Computed values

Crystal	Symmetry	Case	experimental value	Method	Remark	Result
tetragonal ScGe2NbO8	I-4, tetragonal	-	-	mBJ	-	theoretical minimum direct band gap 3.828 eV
monoclinic Na2TlInBr4	P2/m, monoclinic	+3% uniaxial strain along [100]	-	N12-SX	-	theoretical minimum direct band gap 3.487 eV
monoclinic P2Se	P2_1/m, monoclinic	-	-	HSE06+D3(BJ)	-	theoretical minimum direct band gap 0.883 eV
tetragonal BeCd4Se5	I-4, tetragonal	-	-	DFT-PBEsol	-	theoretical minimum direct band gap 0.948 eV
monoclinic AgAuS	P2_1/m, monoclinic	+1% biaxial strain in the (100) plane	-	rVV10	-	theoretical minimum direct band gap 0.520 eV
orthorhombic K2Na2MgZn3P4	Fmm2, orthorhombic	+1% uniaxial strain along [100]	-	hybrid DFT (HSE06)	-	theoretical minimum direct band gap 1.608 eV; E_strained − E_unstrained 0.530 meV/atom; uniaxial stress (+ tensile, − compressive) 0.766 GPa
tetragonal SrAgPO4	I-4, tetragonal	on the lattice of CaAgPO4	-	r2SCAN+D3(BJ)	-	theoretical minimum direct band gap 3.122 eV
rhombohedral PbZn4Se3Te2	R3m, rhombohedral	on the lattice of CdZn4Se3Te2	-	hybrid DFT (HSE06)	-	theoretical minimum direct band gap 1.531 eV
rhombohedral Zn2Ga3AlO8	R-3m, rhombohedral	+1.5% biaxial strain in the (0001) plane	-	DD-RSH-CAM	-	theoretical minimum direct band gap 6.279 eV
trigonal KNaTiF6	P312, trigonal	+3% biaxial strain in the (10-10) plane, other dimensions held	-	DD-RSH-CAM	-	theoretical minimum direct band gap 12.71 eV
rhombohedral Ga3AlB3N7	R3m, rhombohedral	-	-	DD-RSH-CAM	doubtful: the k-mesh, or the interpolation on it, may be too coarse	theoretical minimum direct band gap 6.048 eV
InAlN2	P3m1	+1% biaxial strain in the (11-20) plane, other dimensions held	Al0.5In0.5N (alloy, wurtzite, P63mc): optical gap 2.56 eV (film, sputtered on sapphire, degenerate n-type 10^20-10^21 cm-3, Burstein-Moss shifted)	GW (G0W0@r2SCAN)	-	theoretical minimum direct band gap 2.010 eV
Al2PAs	P3m1	-	-	hybrid DFT (HSE06)	-	theoretical minimum direct band gap 2.654 eV
rhombohedral ordered In0.2Ga0.8Sb	R3m, rhombohedral	at 6 GPa	-	DFT-PBEsol	-	theoretical minimum direct band gap 0.168 eV
cubic Ca6ZrSe8	Fm-3m, cubic	-	-	hybrid DFT (HSE06)	-	theoretical minimum direct band gap 2.571 eV
rhombohedral IGZO	R3m, rhombohedral	+2% uniaxial strain along [0001]	unstrained InGaZnO4 (R-3m): band gap 3.27 eV (powder, optical gap)	hybrid DFT (HSE06)	-	theoretical minimum direct band gap 2.918 eV
orthorhombic GaAlB2P4	Amm2, orthorhombic	-	-	hybrid DFT (HSE06)	-	theoretical minimum direct band gap 1.425 eV
trigonal Al3PAsSb	P3m1, trigonal	-	-	B3PW91	-	theoretical minimum direct band gap 1.791 eV
Na2PbHgCl6	R3	+1.5% uniaxial strain along [1-100], other dimensions held	-	HSEsol+SOC	-	theoretical minimum direct band gap 3.520 eV
triclinic BaBS3	P1, triclinic	-	-	r2SCAN0	-	theoretical minimum direct band gap 3.407 eV
rhombohedral Be3Zn2S5	R3m, rhombohedral	-	-	hybrid DFT (HSE06)	-	theoretical minimum direct band gap 4.396 eV
Al2PSb	R3m	-	-	DFT (r2SCAN)	-	theoretical minimum direct band gap 0.885 eV
tetragonal La2Zn2PSbO2	P4mm, tetragonal	+3% uniaxial strain along [100]	-	hybrid DFT (HSE06)	-	theoretical minimum direct band gap 0.565 eV
α-mercury sulfide	-	+1% biaxial strain in the (0001) plane	unstrained HgS (P3121): band gap 2.0 eV (red form)	DD-r2SCANH	-	theoretical minimum direct band gap 2.480 eV